- lead aluminate [Ama2, no. 40]: r2SCAN+rVV10 calculated E$_{gap}$ 4.14 eV
- Rb$_{2}$LiCoF$_{6}$ [R$\bar{3}$m, no. 166]: r2SCAN+U calculated E$_{gap}$ 2.16 eV
- KCdAs [P4/nmm, no. 129]: HSE06 hybrid DFT calculated E$_{gap}$ 0.83 eV
- Zr$_{2}$Ni$_{2}$InSb [P$\bar{4}$m2, no. 115]: DFT (PBE) calculated E$_{gap}$ 0.00 eV
- MnAlSi [Fdd2, no. 43]: DFT (PBE) calculated E$_{gap}$ 0.72 eV
- Y3Bi5Se12 [Pm]: r2SCAN+rVV10 calculated E$_{gap}$ 1.20 eV
- YMg$_{2}$B$_{6}$ [Pmma, no. 51]: r2SCAN meta-GGA calculated E$_{gap}$ 0.00 eV
- LaRh$_{3}$Si$_{2}$ [P6/mmm, no. 191]: DFT (PBEsol) calculated E$_{gap}$ 0.00 eV; vs experiment: LaRh3Si2 (Imma): band gap 0 eV (a metal, no gap)
- MnGeO$_{4}$ [Pnc2, no. 30]: HSE06 hybrid DFT calculated E$_{gap}$ 3.00 eV
- Li$_{2}$MoN$_{2}$ [P$\bar{3}$m1, no. 164]: HSE06 hybrid DFT calculated E$_{gap}$ 0.00 eV
- LiAgC$_{2}$ [P$\bar{6}$m2, no. 187]: HSE06 hybrid DFT calculated E$_{gap}$ 2.25 eV
- ordered TlBr$_{0.5}$Cl$_{0.5}$ [R$\bar{3}$m, no. 166]: DD-RSH-CAM with spin-orbit coupling calculated E$_{gap}$ 3.26 eV
- sulvanite-type copper tantalum telluride: HSE06 hybrid DFT calculated E$_{gap}$ 1.72 eV
- dipotassium tritelluride [Pmmn, no. 59]: HSE06 hybrid DFT calculated E$_{gap}$ 1.26 eV
- CsH$_{7}$ [P2$_{1}$3, no. 198]: HSE06 hybrid DFT calculated E$_{gap}$ 4.35 eV
- ordered K$_{0.25}$Na$_{0.75}$Cl [Pm$\bar{3}$m, no. 221]: HSE06 hybrid DFT calculated E$_{gap}$ 6.29 eV
- Li$_{2}$MnVO$_{4}$ [Pc, no. 7]: r2SCAN+U calculated E$_{gap}$ 1.15 eV
- MgPt$_{3}$O$_{6}$ [Cmmm, no. 65]: r2SCAN meta-GGA calculated E$_{gap}$ 0.54 eV
- Na$_{2}$ZnAc$_{2}$S$_{5}$ [P3m1, no. 156]: HSE06 hybrid DFT calculated E$_{gap}$ 2.90 eV
- AgCuSiS3 [Cc]: r2SCANh calculated E$_{gap}$ 2.45 eV
- caesium calcium chloride [I4/mcm, no. 140]: r2SCAN0 calculated E$_{gap}$ 7.91 eV
- CaBeCl4 [I41/a]: PBE0 calculated E$_{gap}$ 7.57 eV
- NaLiGeS3 [Cc]: HSE06 hybrid DFT calculated E$_{gap}$ 3.83 eV
- Na$_{2}$ZnTiO$_{4}$ [C222$_{1}$, no. 20]: HSE06 hybrid DFT calculated E$_{gap}$ 5.08 eV